Calculated properties

Calculations on InGa3N3Sb (Pmm2, No. 25) with PW91 yield a density of states within about 0.2 eV of the Fermi level of 0.130 states/eV per atom.
With DFT-PBE, we obtain for W2Mo (P-3m1) (+3% biaxial strain in the (0001) plane) a density of states within about 0.2 eV of the Fermi level of 0.511 states/eV per atom, a mean Fermi velocity of 7.248 10⁵ m/s, an energy relative to the unstrained cell of 44.08 meV/atom and a mean in-plane stress, positive in tension of 14.12 GPa.
With DFT-PBEsol, we obtain for MoHfC2 (P-3m1, No. 164) a density of states within about 0.2 eV of the Fermi level of 0.398 states/eV per atom and a mean Fermi velocity of 3.323 10⁵ m/s.
With DFT-PBEsol, we obtain for CsCl-type RuSi (Pm-3m) (-3% uniaxial strain along [001]) (remark: doubtful) a density of states within about 0.2 eV of the Fermi level of 0.119 states/eV per atom.
Calculations on GaBSb2 (R3m, No. 160) with revPBE yield a density of states within about 0.2 eV of the Fermi level of 0.052 states/eV per atom.
Calculations on Hf4TiN5 (I4/mmm) (+1% biaxial strain in the (001) plane) with DFT-r2SCAN yield a density of states within about 0.2 eV of the Fermi level of 0.348 states/eV per atom, an energy relative to the unstrained cell of 4.247 meV/atom and a mean in-plane stress, positive in tension of 6.120 GPa.
With DFT-r2SCAN, we obtain for LaCu2Si2 (I4/mmm) a density of states within about 0.2 eV of the Fermi level of 0.271 states/eV per atom.
Calculations on Cu3Ge (P-6m2) (-1.5% biaxial strain in the (0001) plane) with DFT-PBEsol yield a density of states within about 0.2 eV of the Fermi level of 0.286 states/eV per atom, a mean Fermi velocity of 10.13 10⁵ m/s and a mean in-plane stress, positive in tension of -3.678 GPa.
Calculations on ordered Hf0.5Zr0.5N (P-6m2, No. 187) with rSCAN yield a density of states within about 0.2 eV of the Fermi level of 0.254 states/eV per atom.
With DFT-r2SCAN, we obtain for WAsI (P-6m2, No. 187) a density of states within about 0.2 eV of the Fermi level of 0.920 states/eV per atom.
With DFT-PBEsol, we obtain for ordered Hf0.5Zr0.5Si (Cmmm, No. 65) (cell parameters taken from HfTiSi2) a density of states within about 0.2 eV of the Fermi level of 0.412 states/eV per atom and a mean Fermi velocity of 4.949 10⁵ m/s.
Calculations on TiC (P63/mmc, No. 194) with DFT-PBEsol yield a density of states within about 0.2 eV of the Fermi level of 0.134 states/eV per atom.
With SCAN, we obtain for ordered WTiSi1.5Ge0.5 (Pmm2, No. 25) a density of states within about 0.2 eV of the Fermi level of 0.357 states/eV per atom.
With DFT-PBEsol, we obtain for W3GaN (Pm-3m, No. 221) a density of states within about 0.2 eV of the Fermi level of 0.481 states/eV per atom.
With DFT-r2SCAN, we obtain for Ta2WRu (P4/mmm, No. 123) (+3% [110] uniaxial strain) a density of states within about 0.2 eV of the Fermi level of 0.361 states/eV per atom, an energy relative to the unstrained cell of 12.35 meV/atom and a uniaxial stress, positive in tension of 8.053 GPa.
With DFT-PBEsol, we obtain for Pb5C3Ge2 (P3m1, No. 156) (at p = 3 GPa) a density of states within about 0.2 eV of the Fermi level of 0.274 states/eV per atom.
With DFT-PBEsol, we obtain for B2 AlNi (Pm-3m, No. 221) a density of states within about 0.2 eV of the Fermi level of 0.414 states/eV per atom and a mean Fermi velocity of 7.351 10⁵ m/s.
With DFT-r2SCAN, we obtain for RuNbO4 (Cmmm, No. 65) (under +0.75% shear between [001] and [010]) a density of states within about 0.2 eV of the Fermi level of 0.363 states/eV per atom, a spin polarisation near the Fermi level of -68.50 % and a largest spin moment on one atom of 0.988 μB.
Calculations on PbSiGe2 (P-4m2, No. 115) (under +1.5% shear between [100] and [001]) with DFT-PBE yield a density of states within about 0.2 eV of the Fermi level of 0.086 states/eV per atom.
With DFT-PBE, we obtain for Ag2Ni3P (R-3m, No. 166) (cell parameters taken from Mg2Ni3P) a density of states within about 0.2 eV of the Fermi level of 0.691 states/eV per atom.
With vdW-DF-cx, we obtain for CsAgF3 (I4/mcm, No. 140) (biaxial ε∥ = +2.4%, (001) plane) a density of states within about 0.2 eV of the Fermi level of 0.243 states/eV per atom, an energy relative to the unstrained cell of 3.791 meV/atom and a mean in-plane stress, positive in tension of 1.491 GPa.
Calculations on ordered Hf0.8Zr0.2N (R-3m, No. 166) (at p = 3 GPa) with DFT-PBE yield a density of states within about 0.2 eV of the Fermi level of 0.299 states/eV per atom.
Calculations on Ag4Cu3Al (Pmm2, No. 25) (biaxial ε∥ = +3%, (100) plane) with DFT-PBEsol yield a density of states within about 0.2 eV of the Fermi level of 0.329 states/eV per atom, an energy relative to the unstrained cell of 13.77 meV/atom and a mean in-plane stress, positive in tension of 5.096 GPa.
In experiments on LaCo5 (P6/mmm), the ordered moment is 1.6 μB (for Co, 293 K, time-of-flight neutron powder diffraction). With DFT (LDA), we obtain for CaCu5-type LaCo5 (P6/mmm, No. 191) a density of states within about 0.2 eV of the Fermi level of 1.660 states/eV per atom, a spin polarisation near the Fermi level of -80.09 % and a largest spin moment on one atom of 1.508 μB.